Simulation summary

Formula, Space group, Functional, Volume per atom [Å³/atom], experimental value
orthorhombic HfAuZn3, Pnma, r2SCAN meta-GGA, 16.7, -
orthorhombic Sr2Zn5Ge, Cmcm, r2SCAN meta-GGA, 21.2, -
tetragonal Rh5ZnIn4, P4/mmm, r2SCAN meta-GGA, 15.8, -
MgInBi, Pnma, r²SCAN+rVV10, 28.0, -
tetragonal ScTi2Co2, I4/mmm, r2SCAN meta-GGA, 15.8, -
triclinic CsPb2VI8, P-1, r²SCAN+U+rVV10, 41.3, -
rhombohedral CaTi4S8, R-3m, r2SCAN meta-GGA, 21.2, -
Na2PtH8, C2/m, r2SCAN meta-GGA, 10.0, -
SrLuCuSe3, Cmcm, r2SCAN meta-GGA, 23.8, -
hexagonal WMoSeS3, P-6m2, r²SCAN+rVV10, 18.7, -
hexagonal Hf3RuAl3Si2, P-62m, r2SCAN meta-GGA, 16.4, -
orthorhombic Ba2Nb2TeO10, Pbca, r2SCAN meta-GGA, 15.1, volume 14.90 Å³/atom (diffraction)
tetragonal BaAgGaGe2, I-4m2, r2SCAN meta-GGA, 22.9, -
Mg4Pd15Bi, P4/mmm, r2SCAN meta-GGA, 15.6, -
tetragonal Ba2Ag2TeSF2, P4mm, r2SCAN meta-GGA, 23.1, -
hexagonal GdCuSn, P6_3mc, r2SCAN meta-GGA, 21.9, -